Simulation summary

orthorhombic GaIn3As4 (Pmm2, No. 25)
functional: MACE-MPA-0 (machine-learned potential)
V/N: 28.2 Å3/atom

hexagonal WMgN2 (P6_3mc, No. 186)
functional: HSE06
V/N: 10.7 Å3/atom

orthorhombic Pt2SeS (Fmmm, No. 69), -1.5% uniaxial strain along [100]
functional: HSE06
V/N: 19.9 Å3/atom

hexagonal Au2Hf (P6/mmm, No. 191)
functional: PET-OMat-S (machine-learned potential)
V/N: 18.5 Å3/atom

trigonal Al3P2As (P3m1, No. 156), +2.25% biaxial strain in the (0001) plane
functional: GFN1-xTB (tight binding)
V/N: 22.2 Å3/atom

tetragonal AlLi2Ca3 (P4/mmm, No. 123)
functional: r²SCAN
V/N: 29.5 Å3/atom

tetragonal GaZn2LiS4 (I-42m, No. 121), at 10 GPa
functional: r²SCAN+D4
V/N: 17.3 Å3/atom

monoclinic GaTaB (P2_1/m, No. 11)
functional: SG4
V/N: 12.4 Å3/atom

cubic SnTiBa2O6 (Fm-3m, No. 225), at 1.5 GPa
functional: MS1
V/N: 13.4 Å3/atom

monoclinic MoV2O8 (Cm, No. 8)
functional: MACE-MPA-0 (machine-learned potential)
V/N: 14.3 Å3/atom
measured: MoV2O8 (Cmm2): volume = 13.18 Å³/atom (diffraction)

orthorhombic Sc3SeP2 (Immm, No. 71)
functional: r²SCAN
V/N: 19.3 Å3/atom

trigonal Al2Cd2Se5 (P-3m1, No. 164)
functional: LDA
V/N: 23.6 Å3/atom

trigonal MoTiGeC3 (P3m1, No. 156)
functional: MS-B86bl
V/N: 12.8 Å3/atom

tetragonal Ga3PAs2 (I-4m2, No. 119), -1.2% biaxial strain in the (001) plane
functional: PET-MAD-S 1.6+D3(BJ) (machine-learned potential)
V/N: 21.3 Å3/atom

trigonal In3BN3P (P3m1, No. 156), -2% biaxial strain in the (11-20) plane
functional: HISS
V/N: 14.0 Å3/atom

tetragonal Au2RhHf (P4/mmm, No. 123)
functional: SCAN
V/N: 16.4 Å3/atom

orthorhombic Si3GeO8 (Pmmm, No. 47)
functional: rigid-ion Morse (force field)
V/N: 8.6 Å3/atom

rhombohedral Pb4Mg3S7 (R-3m, No. 166), +0.75% uniaxial strain along [0001]
functional: PBEsol
V/N: 22.1 Å3/atom

NiInSn (Ima2)
functional: HSE12s
V/N: 18.3 Å3/atom

Cu4Sn (I4/m)
functional: PBEsol
V/N: 13.3 Å3/atom

CsZnTlCl4 (I4mm)
functional: r²SCAN
V/N: 29.9 Å3/atom

hexagonal AlNi2Mo (P6_3/mmc, No. 194)
functional: PBEsol
V/N: 12.7 Å3/atom

rhombohedral Sn4SSeTe2 (R3m, No. 160), +1.2% biaxial strain in the (11-20) plane
functional: PBEsol
V/N: 28.3 Å3/atom

tetragonal BiBa4Te2Br (I4/mmm, No. 139)
functional: HSE06
V/N: 43.6 Å3/atom

Sr3Be3SbAs2H3 (R3)
functional: HISS+SOC
V/N: 17.1 Å3/atom

hexagonal IrMgP (P-6m2, No. 187)
functional: LDA
V/N: 16.1 Å3/atom

monoclinic NiCu2SiSe2Te2 (C2, No. 5)
functional: PET-OMat-S (machine-learned potential)
V/N: 23.0 Å3/atom

tetragonal RhMgN (P4_2/mmc, No. 131)
functional: HISS
V/N: 13.1 Å3/atom

monoclinic Ga4Mo2Ti5Hf (C2/m, No. 12), +1.6% biaxial strain in the (001) plane
functional: PET-OMAD-S (machine-learned potential)
V/N: 16.0 Å3/atom

SrTiO3 (R-3)
functional: vdW-DF-cx
V/N: 13.2 Å3/atom
measured: SrTiO3 (Pm-3m): volume = 11.91 Å³/atom (diffraction)

cubic Si3P4 (Fd-3m, No. 227)
functional: PBEsol
V/N: 16.9 Å3/atom

rhombohedral Sn4Cu2In (R-3m, No. 166)
functional: PET-OMAD-S (machine-learned potential)
V/N: 22.4 Å3/atom